DFT results

Task: estimate the vdW-DF-C09 result for MnHg2Pb2 (Fmmm).
Answer: calculated electronic band gap 0.00 eV

Task: estimate the SevenNet-l3i5 (machine-learned potential) result for Mg14SiAs (Amm2) (remark: without LO-TO splitting).
Answer: highest optical phonon frequency at Γ 235 cm-1

Q: What does DFT (PBE) give for Ba3AlPO7 (P63mc)?
A: The CBM effective mass is 0.51 m0.

Q: What does vdW-DF-C09 give for BiLiBr4 (R-3m)?
A: The E_form is -1.11 eV per atom.

Q: What does DFT (PBEsol) give for Ba2HfPbO6 (P4/mmm)?
A: The D_calc is 8.428 g cm⁻³, the average nearest-neighbor distance is 2.255 angstrom, the a is 4.211 angstrom, the c-axis lattice parameter is 8.403 angstrom and the average Hf-site bond length (4 nearest neighbors) is 2.072 angstrom.

Task: estimate the MACE-MPA-0 (machine-learned potential) result for In3CuCo (P3m1) (+2% (11-20) biaxial strain).
Answer: cell volume per atom 19.0 A^3/atom

Task: estimate the DFT-LDA result for Ni3Co (I4/mmm).
Answer: magnetic moment per atom 0.84 Bohr magnetons per atom
Experimentally, Ni3Co (Fm-3m) has a saturation moment per atom of 0.9 μB (extrapolated to 0 K and infinite field, magnetic induction).

Task: estimate the PET-OMAD-S (machine-learned potential) result for ordered Cs0.5K0.5Br (R-3m) (P = 2 GPa).
Answer: elastic stiffness constant C44 17.84 GPa, Poisson's ratio from the Hill-averaged bulk and shear moduli 0.347, longitudinal sound velocity vl (polycrystalline) 2.942 km/s, isotropic aggregate VS 1.423 km/s and θD from elastic constants 144.1 K

Q: What does PET-OMat-S (machine-learned potential) give for Zr3In2Ga3 (P-6m2)?
A: The min. optical phonon freq. at Γ (imag. as negative) is 45.64 cm-1.

Q: What does DFT (PBEsol) give for CuAu-ordered copper indium sulfide (P-4m2) (ε_[100] = -1%, uniaxial)?
A: The cell volume per atom is 20.7 A^3/atom.
In the lab, unstrained CuInS2 (I-42d) shows a volume of 21.22 Å³/atom (diffraction).

Q: What does PBE+D3(BJ) give for InTe (Fm-3m) (at 2 GPa)?
A: The mean density of states in a window of roughly ±0.2 eV centred on EF is 0.437 states/eV per atom.

Q: What does DFT (PBEsol) give for barium antimonate (P-31m) (-2.4% (11-20) biaxial strain)?
A: The a is 5.266 angstrom, the c-axis lattice parameter is 5.612 angstrom, the D_calc is 5.754 g cm⁻³, the average nearest-neighbor distance is 2.070 angstrom, the shortest center-to-vertex distance in the Ba coordination polyhedron is 2.644 angstrom and the maximum distance from Ba to its first-shell neighbors is 2.651 angstrom.
When unstrained BaSb2O6 (P-31m) is measured, a = 5.304, c = 5.76 Å (lower of two quoted experimental values).

Task: estimate the PBEsol+SOC result for wurtzite zinc(II) selenide (P63mc) (+2% (0001) biaxial strain).
Answer: calculated minimum direct energy gap 0.843 eV
In experiments on unstrained ZnSe (wurtzite, P63mc), the band gap is 2.8 eV (300 K, direct).

Q: What does r2SCAN meta-GGA give for Ru11Pt (Pmm2) (+0.75% uniaxial strain along [100])?
A: The cell volume per atom is 13.7 A^3/atom.

Task: estimate the vdW-DF-cx result for Cr2NaKSe4 (C2/m) (AFM, alternating (010) planes).
Answer: maximum site-projected spin moment 3.102 μ_B and total energy with respect to the ferromagnetically initialized calculation 57.11 meV per Cr atom

Q: What does DFT (PBE) give for CuBa2Te3 (P-6)?
A: The cell volume per atom is 49.5 A^3/atom.

Task: estimate the EAM (force field) result for Cu3Al (Pmmn) (-1% biaxial strain in the (001) plane) (remark: doubtful: it relaxed to a cell whose proportions differ from the given one's by over 8%).
Answer: elastic strain energy 2.177 meV/atom and direction-averaged in-plane stress σip (positive for tension) -2.962 GPa

Task: estimate the PBE+D4 result for AlInGa4P4As2 (Cm) (+2% biaxial strain in the (100) plane).
Answer: CBM effective mass 0.08 m0

Q: What does PET-OMAD-S (machine-learned potential) give for Zn3Cd3STe5 (Cm) (-1.5% equibiaxial strain in (001), other strain components zero)?
A: The elastic strain energy is 4.598 meV/atom and the direction-averaged in-plane stress σip (positive for tension) is -1.729 GPa.

Q: What does DFT-LDA give for Pt2Ir (Immm) (+2% (001) biaxial strain) (remark: doubtful: the average over energy may be far from the value at the Fermi level itself, and can even change the other way)?
A: The mean density of states in a window of roughly ±0.2 eV centred on EF is 1.746 states/eV per atom.

Q: What does DFT (PBE) give for NaLiNbO2 (P3m1)?
A: The a is 2.939 angstrom, the c-axis lattice parameter is 8.644 angstrom, the D_calc is 3.976 g cm⁻³, the average nearest-neighbor distance is 2.121 angstrom, the shortest center-to-vertex distance in the O coordination polyhedron is 1.959 angstrom and the maximum distance from O to its first-shell neighbors is 2.318 angstrom.

Task: estimate the DFT (PBE) result for tantalum(V) oxide (Pmm2) (+1.6% (001) biaxial strain).
Answer: calculated minimum direct energy gap 2.531 eV
In experiments on unstrained Ta2O5 (Amm2), the band gap is 4.0 eV (powder, diffuse reflectance).

Q: What does r2SCAN meta-GGA give for WVN2 (Imm2) (ε_[100] = -2%, uniaxial)?
A: The a is 2.761 angstrom, the b is 5.523 angstrom, the c-axis lattice parameter is 4.883 angstrom, the D_calc is 11.72 g cm⁻³, the average nearest-neighbor distance is 2.116 angstrom and the shortest center-to-vertex distance in the N coordination polyhedron is 2.115 angstrom.

Task: estimate the DFT (PBE) result for NbMoN2 (P-6m2) (+1% biaxial strain in the (0001) plane).
Answer: calculated electronic band gap 0.00 eV

Q: What does DFT (PBE) give for AlGa2ScN4 (P3m1) (+2.4% (0001) biaxial strain)?
A: The cell volume per atom is 12.6 A^3/atom.

Task: estimate the DFT (PBEsol) result for wurtzite GaP (P63mc).
Answer: min. optical phonon freq. at Γ (imag. as negative) 73.32 cm-1

Q: What does vdW-DF2 give for ordered Si0.75Ge0.25O2 (C2/m)?
A: The mh* (harmonic average over directions) is 1.388 m0.

Task: estimate the SevenNet-l3i5 (machine-learned potential) result for ordered InP0.5As0.5 (P3m1).
Answer: cell volume per atom 28.0 A^3/atom

Task: estimate the RPBE+SOC result for a two-dimensional crystal of Mo2WS6.
Answer: calculated minimum direct energy gap 1.470 eV

Q: What does r2SCAN meta-GGA give for SnMn3 (P63/mmc)?
A: The magnetic moment per atom is 2.30 Bohr magnetons per atom.

Task: estimate the PBE0@PBE result for GeSi2N4 (P21/m).
Answer: calculated minimum direct energy gap 6.119 eV

Q: What does MS2 give for cubic lithium bismuthide?
A: The CBM effective mass is 0.34 m0.